First-principles data

LaP3O9 (C2221), start: r²SCAN
functional: GW (G0W0@r²SCAN)
computed band gap: 9.05 eV

Sr3SnRuO7 (I4mm, no. 107)
functional: r2SCAN
heat of formation: -2.38 eV atom⁻¹

LuFe4Ge2 (Pnnm, no. 58), nonmagnetic calculation
functional: r2SCAN
mass per unit volume: 9.68 g/cm³
cohesive energy (E_coh): 4.31 eV atom⁻¹
density of states at the Fermi level: 1.58 per eV per atom

BaCoOS (Cmcm, no. 63)
functional: r²SCAN+rVV10
mass per unit volume: 5.39 g/cm³
formation energy with respect to competing phases: 12 meV per atom
cohesive energy (E_coh): 5.14 eV atom⁻¹

Ba2EuTaO6 (I4/m, no. 87)
functional: the Hubbard-I limit (on PBEsol, with multiplets scaled to measurement)
Δ_CT (occupied bands → 4f states): 3.3 eV
rare-earth valence (Hubbard-I): 3

Li4Ni3GaGe2 (R3m, no. 160)
functional: r2SCAN
heat of formation: -0.35 eV atom⁻¹

potassium triselenide (K2Se3) (P2_12_12, no. 18), start: r²SCAN
functional: G0W0@r²SCAN
G0W0-corrected r2SCAN minimum direct band gap: 2.57 eV
E_g,dir − E_g (G0W0 on r2SCAN): 0.03 eV

La2Os2CuBr (P-3m1, no. 164)
functional: PBE
mass per unit volume: 8.20 g/cm³
formation energy with respect to competing phases: 40 meV per atom
cohesive energy (E_coh): 5.59 eV atom⁻¹
density of states at the Fermi level: 0.56 per eV per atom